## orthorhombic CrMn₆Ti₅ in Immm, external pressure of 7.5 GPa
GGA-PBEsol results
theoretical VBM–CBM gap: 0.00 eV

## Hf6SnBi2 in P-62m, +3% uniaxial strain along [0001], other dimensions held
GGA-PBEsol results
D(E) averaged from about 0.2 eV below to about 0.2 eV above EF: 0.396 states/eV per atom
energy difference ΔE with respect to the unstrained lattice: 9.277 meV per atom
applied uniaxial stress (σ > 0 for tension): 4.347 GPa

## CaIrO3-type alumina, external pressure of 4.5 GPa
GGA-PBEsol results
atomic volume: 8.0 A^3/atom
experimental value: Al2O3 (R-3c) at ambient pressure: volume 8.50 Å³/atom (diffraction)

## KNaBeGeCl6 in R3, +2% biaxial strain in the (0001) plane, other dimensions held
r²SCAN results
energy difference ΔE with respect to the unstrained lattice: 1.798 meV per atom
mean biaxial stress (tension positive): 0.642 GPa

## Ta6CrOsRu4 in Immm, at 1.5 GPa
PET-OMAD-S (machine-learned potential) results
atomic volume: 15.2 A^3/atom

## monoclinic ordered FeTe₀.₅Se₀.₅S in Pm, external pressure of 12 GPa
GGA-PBEsol results
atomic volume: 14.7 A^3/atom

## cubic CoFeGaV in F4̄3m, -1.6% [001] uniaxial strain
MS1 results
atomic volume: 11.5 A^3/atom

## phenacite-type germanium nitride, ε_biax = +2% in the (112̄0) plane
TASK results
theoretical min. direct gap: 3.272 eV

## triclinic C₁₈H₁₀Cl₂O₂Te₂ in P1̄
r2SCAN0 results
theoretical min. direct gap: 2.305 eV

## trigonal InO₃Si in P3̄1m
r²SCAN results
crystal density: 4.681 g/cm^3
mean nearest-neighbour (NN) spacing: 1.765 Å
lattice parameter along the a axis: 5.207 Å
c-axis length: 5.769 Å
Si-site bond length averaged over the 3 nearest neighbours: 1.663 Å

## Ru6Co4CuNi in P3m1
r2SCAN+rVV10 results
net spin moment: 0.69 Bohr magnetons per atom

## Ti2Sn2S5Se3 in P3m1, on the lattice of Hf2Sn2S5Se3
PBE0-1/3 results
theoretical min. direct gap: 2.339 eV